(110) La$_2$AsTe surface (P4/mmm), 12.5 Å thin film | vdW-DF2 | calculated E$_{gap}$: 0.0 eV
hexagonal tripotassium bismuthide (P6$_3$/mmc) | r2SCAN+SOC (remark: doubtful: the gap is so narrow that the bands may be crossed or inverted) | calculated E$_{gap}$: 0.0 eV
MgTi4O8 (F-43m) | DFT-HSE06 | calculated E$_{gap}$: 0.0 eV
(010) RuSb surface (Pnma), 9.5 Å thin film | DFT-HSE06 | calculated E$_{gap}$: 0.0 eV [expt.: bulk RuSb (Pnma): band gap = 0 eV (a metal, no gap)]
W$_6$Ag (R$\bar{3}$) | r2SCAN+rVV10 | calculated E$_{gap}$: 0.0 eV
Ga$_2$Al$_2$S$_2$Te$_3$Se (P1) | DFT-PBEsol | calculated E$_{gap}$: 1.7 eV
Mo$_2$SiGe$_3$ (Cm) | DFT-PBEsol | calculated E$_{gap}$: 0.0 eV
SrMn2C2 (I4/mmm), (100) surface, 5.3 Å film | optB88-vdW | calculated E$_{gap}$: 0.0 eV
InSnBr$_3$ (R$\bar{3}$) | HLE17 | calculated E$_{gap}$: 2.7 eV
Ru$_2$AgCuNi$_2$ (Pm) | PBEsol+DMFT | calculated E$_{gap}$: 0.0 eV
Ti$_6$Al$_2$O, (0001) thin film, thickness: approx. 9 Å, indexing: ordered cell | DFT (LDA) | calculated E$_{gap}$: 0.0 eV
NbVCr$_4$ (F$\bar{4}$3m) | DFT-r2SCAN | calculated E$_{gap}$: 0.0 eV
(100) Mg$_6$RhAg surface (I4/mmm), 9.1 Å thin film | sX-LDA | calculated E$_{gap}$: 0.0 eV
Pt$_2$GeBi (Pbcm) | DFT-HSE06 | calculated E$_{gap}$: 0.0 eV
Ge3SSeTe (Cm), (010) surface, 7.9 Å film | DFT-r2SCAN | calculated E$_{gap}$: 0.9 eV
(111) AuCu3-type YbIn$_3$ surface, 13.2 Å thin film | HISS | calculated E$_{gap}$: 0.0 eV
(100) Zr$_8$Au surface (I4/mmm), 9.6 Å thin film | DFT-PBEsol | calculated E$_{gap}$: 0.0 eV
Ta$_2$CrRu$_3$ (R$\bar{3}$m) | DFT (LDA) | calculated E$_{gap}$: 0.0 eV
HfPt$_2$Pb (P4/mmm) | rSCAN | calculated E$_{gap}$: 0.0 eV
YSc2N3 (Pmmn), (100) surface, 9.7 Å film | BEEF-vdW | calculated E$_{gap}$: 0.6 eV
(010) Cr$_5$Fe$_3$ surface (Cmmm), 7.9 Å thin film | DFT-r2SCAN (remark: doubtful) | calculated E$_{gap}$: 0.0 eV
(101) Co$_3$Si surface (I4/mcm), 8.0 Å thin film | HSEsol | calculated E$_{gap}$: 0.0 eV [expt.: bulk Co3Si (phase not stated): band gap = 0 eV (metallic, no gap)]
(010) BeZnSe$_2$ surface (Pmn2$_1$), 7.6 Å thin film | DFT-HSE06 | calculated E$_{gap}$: 3.6 eV
(100) LaNi$_2$SnP surface (P4/nmm), 10.6 Å thin film | DFT (LDA) | calculated E$_{gap}$: 0.0 eV
BaMg2 (P63/mmc) | DFT (LDA) | calculated E$_{gap}$: 0.0 eV
MgPt$_5$Ag$_2$ (I4/mmm) | DFT-HSE06 | calculated E$_{gap}$: 0.0 eV
(001) TiNiSi-type MnCoGe surface, 7.0 Å thin film | DFT-HSE06 | calculated E$_{gap}$: 0.0 eV
rutile titanium(IV) oxide | rSCAN | calculated E$_{gap}$: 2.2 eV [expt.: band gap = 3.0 eV (rutile)]
Cs$_2$AgCl (Cmcm) | DFT-HSE06 | calculated E$_{gap}$: 0.0 eV
zirconium(IV) selenide (P$\bar{6}$m2), nanosheet, thickness of 2 layers | HSE03 | calculated E$_{gap}$: 0.4 eV [expt.: ZrSe2 (P-3m1): band gap = 1.1 eV (film, doped, 1 layer, 300 K, ARPES)]
ZrTi2SnSe8 (P2/m), sheet, 1 layer | HSE06+D3(BJ) | calculated E$_{gap}$: 0.5 eV
Rb$_2$TeBr$_4$I$_2$ (C2/m) | DFT-HSE06 | calculated E$_{gap}$: 2.4 eV